At the TASK level, barium monoferrite (BaFe2S4) in I4/m shows a net spin moment of 0.00 μB/atom. According to r2SCAN+rVV10, tetragonal AgNi7 in P4/mmm, tetragonal (keeping the AgCu7 lattice) has a net spin moment of 0.64 μB/atom. According to r2SCAN, Ta2Mn in I4/mcm has a net spin moment of 0.46 μB/atom. At the PBEsol+SOC level, orthorhombic VPd5 in Cmmm, orthorhombic shows a net spin moment of 0.13 μB/atom. According to mBEEF, tetragonal Co2NiAl in P4/mmm, tetragonal (under uniaxial strain of -1% in the [110] direction) has a net spin moment of 0.75 μB/atom. At the PBEsol+SOC level, tetragonal NiRhCo8 in P4/m, tetragonal shows a net spin moment of 1.49 μB/atom. According to PBEsol+SOC, tetragonal Ba2V2Se2OF2 in I4/mmm, tetragonal (under uniaxial strain of -1.5% in the [100] direction) (remark: not the ground state) has a net spin moment of 0.45 μB/atom. According to r2SCAN+rVV10, rhombohedral Cu3PdNi4 in R-3m, rhombohedral has a net spin moment of 0.32 μB/atom. At the LDA level, monoclinic MgMn3SeSTe2 in Pm, monoclinic (keeping the MgCd3SeSTe2 lattice) shows a net spin moment of 1.88 μB/atom. At the v2-sregTM level, tetragonal TaVTi4Ga2 in I4/mmm, tetragonal (ε_biax = -1% in the (001) plane) shows a net spin moment of 0.23 μB/atom. According to LDA, Co4Ga3Ge in P4/mmm has a net spin moment of 0.14 μB/atom. According to PBEsol, tetragonal MnInSn in I4mm, tetragonal has a net spin moment of 1.15 μB/atom. According to optB86b-vdW+U, FrMnCl3 in P63/mmc (remark: not the ground state) has a net spin moment of 1.00 μB/atom. At the LDA+SOC level, hexagonal Co2Si in P-62m, hexagonal (keeping the Pd2Si lattice) shows a net spin moment of 0.68 μB/atom. According to PBEsol+SOC, GdIr3Pt2 in P6/mmm has a net spin moment of 1.14 μB/atom. At the LDA level, K2MnCl4Br2 in I4/mmm (+2.4% biaxial strain in the (001) plane) shows a net spin moment of 0.33 μB/atom. According to PBEsol, tetragonal OsAgO4 in I-4, tetragonal has a net spin moment of 0.11 μB/atom. According to AM05, tetragonal MnAgZnIn in P4mm, tetragonal (under uniaxial strain of -2.25% in the [110] direction) has a net spin moment of 0.72 μB/atom. At the PBEsol+SOC level, tetragonal ScMnAu4 in P4/mmm, tetragonal shows a net spin moment of 0.64 μB/atom. At the BLYP level, orthorhombic FePd4Au in Pmmm, orthorhombic shows a net spin moment of 0.68 μB/atom. At the vdW-DF level, B2 ZnMn shows a net spin moment of 1.50 μB/atom. At the r2SCAN-L level, cubic VFeCoGe in F-43m, cubic (keeping the VFeCoSi lattice) shows a net spin moment of 0.50 μB/atom. Experimentally, unstrained VFeCoGe (alloy, Im-3m) has a saturation moment per atom of 0.4481 μB (100 K, magnetization isotherm to 3 T). At the HSE06 level, orthorhombic BaNi3O4 in Cmmm, orthorhombic (keeping the BaCu3O4 lattice) shows a net spin moment of 0.25 μB/atom. According to r2SCAN+rVV10, monoclinic Sr3Mg2CoO6 in C2, monoclinic has a net spin moment of 0.25 μB/atom. According to LDA, Cs2MoOF5 in I4mm has a net spin moment of 0.11 μB/atom. At the MS1 level, trigonal BaIrPdO6 in P312, trigonal shows a net spin moment of 0.33 μB/atom. According to LAK, cubic Ti3PbB in Pm-3m, cubic (keeping the Ti3GaB lattice) has a net spin moment of 0.00 μB/atom. At the LDA level, cubic NbMn4Pb in F-43m, cubic shows a net spin moment of 0.44 μB/atom. At the PBEsol level, monoclinic Fe3Pt6Mn2Ni in C2/m, monoclinic (remark: not the ground state) shows a net spin moment of 1.54 μB/atom. According to rev-vdW-DF2, L12 CrPt3 in Pm-3m has a net spin moment of 0.66 μB/atom. Experimentally, it has a saturation moment per atom of 0.545 μB (Cu3Au type, 0 K, ordered state). According to TASK, monoclinic MgMnCu4Si2S8 in Pm, monoclinic has a net spin moment of 0.31 μB/atom. At the SCAN level, orthorhombic CoNi4 in Immm, orthorhombic shows a net spin moment of 0.94 μB/atom.